DFT results

trirutile Ta2ZnO6; r2SCANh; calculated bandgap 4.3 eV [observed: Ta2ZnO6 (Pbcn): band gap = 4.36 eV]
I-Cu2WS4 in I-42m; DD-r2SCANH with spin-orbit coupling; calculated bandgap 2.6 eV [observed: optical gap = 2.1 eV (roughly, at an unstated temperature, by diffuse reflectance, on a powder)]
Sr8Rb2Te9 in R-3m; G0W0 with spin-orbit coupling; calculated bandgap 2.7 eV
RhPtLiO4 in P21/m; DD-RSH-CAM with spin-orbit coupling; calculated bandgap 3.4 eV
RuHf31O64 in Cm; DFT-r2SCAN; calculated bandgap 1.3 eV
Th3SbN3 in C2/m; DFT-HSE06; calculated bandgap 1.2 eV
Gd5Ba2Te7 in I4/mmm; DFT-r2SCAN; calculated bandgap 0.0 eV
AuNb2C in Cmcm; DFT-r2SCAN; calculated bandgap 0.0 eV
NbRhO4 in Pbcn; r2SCANh; calculated bandgap 1.9 eV
LiCuVO4 in Imma; DFT-HSE06; calculated bandgap 3.3 eV [observed: optical gap = 2.15 eV (single crystal, along b, ellipsometry on cooling)]
Li2NaBO3 in Pmmn; DFT-HSE06; calculated bandgap 6.0 eV
Ga3Ru2La2 in P-1; DFT-r2SCAN; calculated bandgap 0.0 eV
Sr2Bi3FeO12 in P-31m; DFT-r2SCAN; calculated bandgap 1.5 eV
CaSiP2 in P41212; DFT-r2SCAN; calculated bandgap 1.3 eV
MgHgS2 in R-3m; DFT-HSE06; calculated bandgap 2.5 eV
LuBa2Si2O2Se4F3 in P4/mmm; DFT-HSE06; calculated bandgap 3.1 eV
Th2NaO2Te2Cl in I4/mmm; DFT-HSE06; calculated bandgap 1.5 eV
Sr4GeSe2 in I-42d; DFT-HSE06; calculated bandgap 1.3 eV
Pb2CdS3 in Pnma; DD-r2SCANH with spin-orbit coupling; calculated bandgap 1.8 eV
Al5Ir3Os6FeTa2ZrHf2 in P1; DFT-HSE06; calculated bandgap 1.1 eV
ScMgNa7Ge4Se12 in P2; DFT-r2SCAN; calculated bandgap 2.3 eV
pyrochlore Ca2Sb2O7; HSEsol; calculated bandgap 1.8 eV [observed: Ca2Sb2O7 (Imma): band gap = 3.6 eV (powder)]
CdPbTlBr5 in P21/c; DFT-HSE06; calculated bandgap 3.1 eV
Mo2ZnO7 in P21; DFT-r2SCAN; calculated bandgap 3.7 eV
4H-MnBaO3; DFT-HSE06; calculated bandgap 3.4 eV
NiIrPt in P-3m1; DFT (LDA); calculated bandgap 0.0 eV
Zn2Cd7S8Cl2 in P-4m2; DFT-HSE06; calculated bandgap 2.5 eV
V4In3NiO16 in P-1; r2SCAN+U; calculated bandgap 0.9 eV
Ti15NiBi15SbO56 in C2; DFT-HSE06; calculated bandgap 1.7 eV
BaTeS3 in P21/m; DFT-HSE06; calculated bandgap 2.4 eV
Cs2AgVTe4 in Fddd; DFT-HSE06; calculated bandgap 1.1 eV
Bi4Gd2O9 in Ibam; DFT-HSE06; calculated bandgap 2.7 eV